Crystal & Case & Functional & Calculated energy band gap [eV] & experimental value \\
\hline
CdI2-type HfS$_2$ & -0.75% (0001) biaxial strain & PBE0 & 2.67 & unstrained HfS2 (CdI2-type layered hexagonal, P-3m1): band gap 2.01 eV (single crystal, 300 K, optical absorption) \\